First-principles data

Pt3O8 [R-3, No. 148], ε_biax = +2% in the (0001) plane / PET-OMAD-S (machine-learned potential) / V/N 10.8 Å³ per atom
Sr2MgNbO6 [C2/m, No. 12], ε_biax = +3% in the (001) plane / PET-OMat-S (machine-learned potential) / V/N 13.8 Å³ per atom
ScCuZnAl [F-43m, No. 216] / mBEEF / V/N 15.4 Å³ per atom
Li7Pt2 [P-31m, No. 162] / BEEF-vdW / V/N 15.7 Å³ per atom
Cd3Mg3S2Te4 [Pm, No. 6] / DFT (PBEsol) / V/N 30.1 Å³ per atom
Mn4N [Pm-3m, No. 221], +0.8% uniaxial deformation along [111] / HSE06 hybrid DFT (remark: doubtful) / V/N 13.6 Å³ per atom [observed: unstrained Mn4N (Pm-3m): volume 11.57 Å³/atom (diffraction)]
Mg3La3IrPd2 [P-62m, No. 189] / r2SCAN+rVV10 / V/N 23.3 Å³ per atom
C2H4N4 [P21/c], at 0.5 GPa / r2SCAN+D3(BJ) / V/N 9.9 Å³ per atom [observed: C2H4N4 (P21/c) at ambient pressure: volume 10.49 Å³/atom (diffraction)]
SrCaTe4 [P4/nbm], -0.8% uniaxial strain along [110] / r2SCAN meta-GGA / V/N 33.2 Å³ per atom
Sr2GaP2O8F2 [P2_1/c, No. 14], ε_biax = -0.75% in the (001) plane / DFT (PBEsol) / V/N 12.6 Å³ per atom
Ba3Sc2Cr2As2O5 [I4/mmm, No. 139], ε_biax = -1% in the (100) plane / r2SCAN meta-GGA / V/N 17.8 Å³ per atom
PtPd2NiGe4 [Pm], +4.5% uniaxial strain along [001] / PET-OMat-S (machine-learned potential) / V/N 16.2 Å³ per atom